Simulation summary

Experiment gives unstrained MoP (P-6m2) a band gap of 0 eV (a metal, no gap). With vdW-DF, we obtain for MoP (molybdenum phosphide) (space group #187) (ε_biax = +4.5% in the (101̄0) plane, all other strains zero) a theoretical band gap E_g of 0.00 eV.

Measurements on unstrained GaN (wurtzite, P63mc) find a band gap of 3.39 eV (298 K). Calculations on wurtzite GaN (space group P63mc) (-1% uniaxial strain along [0001]) with r2SCANh yield a theoretical band gap E_g of 3.13 eV.

Calculations on WIr₂Ti (space group #123) with PBE yield a theoretical band gap E_g of 0.00 eV.

Calculations on Al₃InP₄ (space group #215) with GW (G0W0 from PBEsol) yield a theoretical band gap E_g of 2.26 eV.

As measured, BN (F-43m) has a band gap of 6.36 eV (zincblende, 298 K). Calculations on c-boron nitride with GW (G0W0 from PBE) yield a theoretical band gap E_g of 6.13 eV.

Experimentally, SrTe (Fm-3m) has a smallest direct gap of 3.6 eV (optical spectroscopy). Calculations on rock-salt SrTe (space group Fm-3m) with HSE06@PBE yield a theoretical band gap E_g of 2.41 eV.

Calculations on ZnSiN₂ (zinc silicon nitride) (space group #166) (ε_biax = +2% in the (112̄0) plane) with PBE+D3+U yield a theoretical band gap E_g of 2.31 eV.

When KI (rocksalt, Fm-3m) at ambient pressure is measured, the band gap is 6.0 eV. With HSE06@PBE, we obtain for KI (space group Fm-3m) (at 2 GPa) a theoretical band gap E_g of 5.24 eV.

Measurements on Bi (R-3m) at ambient pressure find a smallest direct gap of 0.01 eV (0 K, L-point gap of a semimetal, indirect band overlap). With r2SCAN, we obtain for rhombohedral bismuth (at 1 GPa) a theoretical band gap E_g of 0.00 eV.

When KCl (Fm-3m) is measured, the band gap is 8.5 eV (rock-salt, approximate). With r2SCAN+rVV10, we obtain for rock-salt potassium chloride (space group #225) a theoretical band gap E_g of 5.82 eV.

Calculations on cubic perovskite NaCaF₃ with HSE06 yield a theoretical band gap E_g of 7.07 eV.

Experimentally, Mg0.5Zn0.5O (alloy) has a band gap of 4.5 eV (film). Calculations on MgZnO₂ (space group #156) (ε_biax = +0.75% in the (0001) plane) with HSE06@PBE yield a theoretical band gap E_g of 3.59 eV.

Calculations on CaCu₅ (space group #191) (using the CaPd₅ cell parameters) with r2SCAN yield a theoretical band gap E_g of 0.00 eV.

With GW (G0W0 from PBE), we obtain for antifluorite Rb2S (space group Fm-3m) (+1.6% biaxial strain in the (001) plane) a theoretical band gap E_g of 3.55 eV.

As measured, CdH2O2 (P-3m1) has a band gap of 4.45 eV (nanostructure, 40 nm, optical absorption). With HSE06@PBE, we obtain for CdH2O2 (space group P-3m1) a theoretical band gap E_g of 3.31 eV.

With r2SCAN, we obtain for PtCuAl₃ (space group #156) (using the NiCuAl₃ cell parameters) a theoretical band gap E_g of 0.00 eV.

With PBE, we obtain for WNbCSi (space group Pmm2) a theoretical band gap E_g of 0.00 eV.

With HSE06@PBE, we obtain for B₂AlN₃ (space group #119) a theoretical band gap E_g of 4.58 eV.

Calculations on defect chalcopyrite CdGa2Te4 (space group I-4) with r2SCAN yield a theoretical band gap E_g of 1.46 eV.

In experiments on BaS (Fm-3m), the band gap is 3.81 eV (an indirect gap, at an unstated temperature). Calculations on NaCl-type barium sulfide with PBE yield a theoretical band gap E_g of 2.08 eV.

Experiment gives PtS (tetragonal, B17, P42/mmc) a band gap of 0.64 eV (polycrystal, thermal gap, p-type). Calculations on PtS (space group P42/mmc) (+1.5% uniaxial strain along [001]) with HSE06@PBE yield a theoretical band gap E_g of 1.46 eV.

In experiments on unstrained SiO2 (quartz, P3121), the band gap is 9.0 eV (approximate). With HSE06@PBE, we obtain for alpha-quartz silica (ε_biax = -0.5% in the (0001) plane) a theoretical band gap E_g of 7.70 eV.

With PBE, we obtain for diamond-cubic germanium (ε_biax = +1.5% in the (001) plane, all other strains zero) a theoretical band gap E_g of 0.00 eV.

With PBE, we obtain for Al₃NSb₂ (space group #119) a theoretical band gap E_g of 0.00 eV.

With r2SCAN, we obtain for Na2O (space group Fm-3m) a theoretical band gap E_g of 2.68 eV.

Experiment gives AlP (F-43m) a band gap of 2.45 eV (zincblende, 298 K, indirect). Calculations on zinc-blende AlP (space group F-43m) with PBEsol+D3 yield a theoretical band gap E_g of 1.43 eV.

Experiment gives BP (F-43m) a band gap of 2.0 eV (300 K). With PBE, we obtain for wurtzite boron phosphide a theoretical band gap E_g of 0.99 eV.

Experimentally, AuGa2 (Fm-3m) has a band gap of 0 eV (CaF2 type, a metal, no gap). Calculations on AuGa₂ (space group #225) with r2SCAN yield a theoretical band gap E_g of 0.00 eV.

When MgGeN2 (Pna21) is measured, the band gap is 4.28 eV (film, optical transmittance). With HSE06, we obtain for MgGeN₂ (magnesium germanium nitride) (space group #156) (ε_biax = +1.6% in the (0001) plane, all other strains zero) a theoretical band gap E_g of 1.22 eV.

Calculations on Al₂BAs₃ (space group #119) (ε_biax = -1% in the (110) plane) with HSE06 yield a theoretical band gap E_g of 1.40 eV.

Experimentally, unstrained Sn (I41/amd) has a band gap of 0 eV (a metal, no gap). With r2SCAN, we obtain for β-tin (ε_biax = +0.8% in the (001) plane) a theoretical band gap E_g of 0.00 eV.

Experimentally, K3Sb (Fm-3m) has a band gap of 1.4 eV (cubic, p-type). Calculations on cubic potassium antimonide (space group #225) with HSE06@PBE yield a theoretical band gap E_g of 1.45 eV.